Calculated properties

compound, space group, case, method, remark, result, experiment
Cu5Ni3Pt2, P-6m2, "Au_Ni (site 2 of 2), 16.7% Au", r²SCAN, -, density of states N(E) averaged over approximately E_F ± 0.4 eV 0.770 states/eV per atom; maximum spin magnetic moment on a single atom 0.331 μB, -
Hf3Ta3Ir10, P2/m, -, r²SCAN, -, average volume per atom 15.9 A^3/atom, -
Cu3InO2, Ibam, "Vac_Cu× (site 1 of 2), 36-atom cell, from the pure elements", r²SCAN, -, E_f -0.01 eV, -
MoVSb4, Cm, -, r²SCAN, -, density of states N(E) averaged over approximately E_F ± 0.4 eV 0.480 states/eV per atom, -
SnPd2Ca, Pmmn, "(001) face, 10.6 Å film", r2SCAN+D3(BJ), -, specific surface energy 0.86 J m⁻², -
Ag2ClBr, I-42d, "(110) face, 4.2 Å film", HSE, -, IP 6.98 eV, -
VMoSe4, Pmma, -, BEEF-vdW, -, average volume per atom 21.7 A^3/atom, -
CuLa3, Pnma, "Sr_La (15-fold site), 1 in 24", WC, doubtful: it includes the strain energy of another functional's geometry, substitutional energy 0.23 eV, -
GaInN2, Cm, -, DD-RSH-CAM, -, computed maximum gap around the Fermi energy 1.738 eV; computed occupied-unoccupied gap 1.738 eV, "In0.5Ga0.5N (alloy, wurtzite, P63mc): band gap 1.75 eV (film, 295 K, optical absorption)"
RhCu, I41/amd, "(001) surface, 11.1 Å film", HSE12, -, density of states N(E) averaged over approximately E_F ± 0.2 eV 0.406 states/eV per atom, -
WTa8, I4/mmm, "H_i×, 27-atom cell, W-rich", optPBE-vdW, doubtful: it includes the strain energy of another functional's geometry, E_f -0.21 eV, -
Ti3S4Se2, P3m1, "Te_Se (site 2 of 2), 1 in 8", r2SCAN+SOC, doubtful: it includes the strain energy of another functional's geometry, substitutional energy 0.70 eV, -
Cu6YO8, Fm-3m, "Vac_O×, 60-atom cell", r²SCAN, -, average displacement of first-nearest-neighbor atoms away from the defect site -0.003 Å; maximum host-atom displacement 0.107 Å, -
CrNb, Pm-3m, "(110) face, 10.8 Å film", r2SCAN+rVV10, -, E_vac − E_F 4.67 eV, -
Sc2O, -, "(101) film, about 12 Å thick, with La for the outermost Sc", GGA-PBEsol, -, E_vac − E_F 2.48 eV, -
ZnMg3O4, Pm, -, HSE, doubtful: it includes the strain energy of another functional's geometry, ΔE_mix vs. R3m ZnO and R3m MgO -7.462 meV atom⁻¹, -